Computed values

1. As₆In₇P [R3m], ε_[112̄0] = +1%, uniaxial: HSE average volume per atom 28.2 Å³ per atom
2. AgAu₂In₂Ni₃ [C222]: GGA-PBEsol bulk modulus 153 GPa
3. In₃P₂Sb [Imm2]: HSE average electron effective mass 0.05 m₀
4. PtS₈SnV₂ [P3m1]: HLE17 maximum spin magnetic moment on a single atom 1.799 μB
5. MoP [P-6m2], +1.2% shear strain between [11-20] and [0001]: GW (G₀W₀@PBEsol) computed energy gap 0.00 eV; vs expt.: unstrained MoP (P-6m2): band gap = 0 eV (a metal, no gap)
6. Cd₂PbS₂Te [P3m1]: HSE average volume per atom 32.1 Å³ per atom
7. D03 Fe₃Ga [Fm3̄m], at a pressure of 2 GPa: r²SCAN DOS within ~0.2 eV of EF 0.944 states/eV per atom, mean Fermi velocity ⟨vF⟩ 2.926 10⁵ m/s, spin polarisation near the Fermi level -65.20 %, maximum spin magnetic moment on a single atom 2.700 μB; vs expt.: Fe3Ga (Fm-3m) at ambient pressure: ordered moment = 2.18 μB (for Fe, 298 K, site D)
8. GeSi2 [P-3m1], +3% biaxial strain in the (0001) plane: r²SCAN computed energy gap 0.60 eV
9. LaPdSi [P6̄m2]: HSE formation energy from the elements -1.03 eV per atom
10. BeCuAgGeS4 [I-4]: CAM-B3LYP+SOC (remark: without LO-TO splitting) highest-frequency Γ mode without LO–TO splitting 541 1/cm
11. La2NiGa [P4/mmm]: MACE-MPA-0 (machine-learned potential) elastic stiffness c44 12.58 GPa, ν_VRH 0.366, polycrystalline longitudinal elastic wave velocity vl 3.228 km s⁻¹, isotropic aggregate VS 1.484 km s⁻¹, elastic-constant Debye temperature TD 171.0 K
12. Al₂GeRu₂ [P3̄m1]: HSE computed energy gap 0.00 eV
13. BaPdHgIn [R3m]: PET-MAD-S 1.6 (machine-learned potential) formation energy from the elements -0.52 eV per atom
14. NiSn₄ [I4/mmm], biaxially strained by -1.2% in the (001) plane: MN15-L DOS within ~0.2 eV of EF 0.449 states/eV per atom
15. CdCuSi [F-43m]: SevenNet-l3i5 (machine-learned potential) average volume per atom 18.2 Å³ per atom
16. MgCd2Te3 [Cmc21]: WC average volume per atom 34.3 Å³ per atom